In experiments on CuCr2S4 (Fd-3m) at ambient pressure, a = 9.82 Å (polycrystal, X-ray diffraction). When CuCr2S4 (Fd-3m) (pressure: 1.5 GPa) is calculated with DFT-PBEsol, the unit-cell edge length a is 9.654 angstrom, the density ρ is 4.367 g/cm³, the mean nearest-neighbour distance is 2.252 angstrom and the average Cr-site bond length (6 nearest neighbors) is 2.344 angstrom.